{"compound": "Ca4P2HBr", "space_group": "#166", "method": "DD-r2SCANH", "calculated direct band gap [eV]": 2.954}
{"compound": "Cu2ZnSiSe4", "space_group": "Pmn21", "measured": "smallest direct gap = 2.35 eV (wurtz-stannite, 300 K)", "method": "HSE06", "calculated direct band gap [eV]": 1.722}
{"compound": "Sr4NbSb3O14", "space_group": "#8", "system": "(001) plane strained biaxially by +1%", "method": "HSE06", "calculated direct band gap [eV]": 2.176}
{"compound": "IrCuS4 (iridium copper sulfide)", "space_group": "#10", "method": "HSE06", "calculated direct band gap [eV]": 1.213}
{"compound": "In5AlGa2PAs7", "space_group": "#6", "system": "(100) plane strained biaxially by -4.5%", "method": "evGW@r2SCAN", "calculated direct band gap [eV]": 0.839}
{"compound": "Ga2SeS", "space_group": "#10", "system": "under uniaxial strain of +1% in the [010] direction", "method": "HSE06", "calculated direct band gap [eV]": 2.436}
{"compound": "MgCdHg2Se4 (magnesium cadmium mercury selenide)", "space_group": "#2", "system": "(010) plane strained biaxially by -1.2%", "method": "LC-ωPBE", "calculated direct band gap [eV]": 6.656}
{"compound": "Ba2Cu2Cd2Te5 (barium copper cadmium telluride)", "space_group": "#1", "method": "r2SCAN", "calculated direct band gap [eV]": 1.249}
{"compound": "KNaSrCaI6", "space_group": "#146", "method": "CAM-B3LYP", "calculated direct band gap [eV]": 7.631}
{"compound": "CdPb4S3Se2", "space_group": "I4/mmm", "method": "r2SCAN", "calculated direct band gap [eV]": 1.158}
{"compound": "RbNiO6I", "space_group": "#149", "method": "HSE06", "calculated direct band gap [eV]": 3.234}
{"compound": "ZrSn2S3Se3", "space_group": "#8", "method": "SCAN0", "calculated direct band gap [eV]": 2.261}
{"compound": "SrMg2P2O8", "space_group": "#147", "method": "DSH", "calculated direct band gap [eV]": 9.406}
{"compound": "cobalt sulfarsenide", "space_group": "#31", "method": "r2SCAN", "remark": "doubtful: the gap is so narrow that the bands may be crossed or inverted", "calculated direct band gap [eV]": 1.055}
{"compound": "BaSrAg2Te2F2", "space_group": "P4mm", "method": "HSE06", "calculated direct band gap [eV]": 2.288}
{"compound": "bismuth tungstate", "space_group": "#12", "system": "(100) plane strained biaxially by -2%", "method": "HSE06", "calculated direct band gap [eV]": 3.160}
{"compound": "Sr2YVO6 (strontium yttrium vanadium oxide)", "space_group": "#14", "system": "at a pressure of 8 GPa", "method": "HSE06", "calculated direct band gap [eV]": 3.207}
{"compound": "CsRbNiC2", "space_group": "P-6m2", "system": "on the lattice of CsRbPtC2", "method": "r2SCAN+rVV10", "calculated direct band gap [eV]": 1.034}
{"compound": "vanadyl arsenate", "space_group": "#129", "method": "r2SCAN+D3(BJ)", "calculated direct band gap [eV]": 2.256}
{"compound": "Ca2AuO2I", "space_group": "R-3m", "system": "+0.75% biaxial strain in the (10-10) plane", "method": "HSE06", "calculated direct band gap [eV]": 3.715, "median optical transition energy [eV]": 7.814}
{"compound": "ZrSn2S4Se2", "space_group": "#12", "system": "(001) plane strained biaxially by +1.5%", "method": "r2SCAN0", "calculated direct band gap [eV]": 2.190}
{"compound": "SnGe2C3Si2", "space_group": "P1", "system": "+2.4% biaxial strain in the (001) plane, other dimensions held", "method": "HSE06", "calculated direct band gap [eV]": 0.561, "strain-induced change in total energy [meV atom⁻¹]": 16.88, "average in-plane normal stress (+ tensile, − compressive) [GPa]": 7.611}
{"compound": "C3H5NTe2", "space_group": "#2", "system": "at a pressure of 4 GPa", "method": "GW (G₀W₀@HSE06)", "calculated direct band gap [eV]": 2.840}
{"compound": "open-framework silicon (Si24)", "system": "under uniaxial strain of +1.6% in the [001] direction", "measured": "unstrained Si (Cmcm): smallest direct gap = 1.39 eV (powder, optical absorption edge)", "method": "GFN1-xTB (tight binding)", "calculated direct band gap [eV]": 0.542}
{"compound": "lithium tantalate", "space_group": "#167", "system": "shear strain of +2.25% between the [0001] and [1-100] directions", "measured": "unstrained LiTaO3 (R3c): smallest direct gap = 4.9 eV (298 K)", "method": "HSE12s", "calculated direct band gap [eV]": 5.036}
{"compound": "AlGaN2 (aluminum gallium nitride)", "space_group": "#164", "method": "HSE06", "calculated direct band gap [eV]": 3.586, "median optical transition energy [eV]": 9.768}
{"compound": "Ti2Se3Te", "space_group": "#156", "method": "HSE06", "calculated direct band gap [eV]": 0.785}
{"compound": "W3CrO12 (tungsten chromium oxide)", "space_group": "#8", "system": "(001) plane strained biaxially by +3%, remaining dimensions unchanged", "method": "rev-vdW-DF2", "calculated direct band gap [eV]": 1.370}
{"compound": "ScAgSe2 (scandium silver selenide)", "space_group": "#164", "system": "(10-10) plane strained biaxially by +2.25%, remaining dimensions unchanged", "method": "mBJ", "calculated direct band gap [eV]": 1.881}
{"compound": "Ca2HfSe4 (calcium hafnium selenide)", "space_group": "#11", "method": "HSE06", "calculated direct band gap [eV]": 2.749, "directionally averaged hole effective mass (harmonic mean) [mₑ]": 0.885}
{"compound": "GaYN2", "space_group": "P-3m1", "method": "HSE06+D3", "calculated direct band gap [eV]": 3.221}
{"compound": "ZnCN2", "space_group": "R-3m", "system": "+2% uniaxial strain along [1-100]", "method": "MN12-SX", "calculated direct band gap [eV]": 4.299}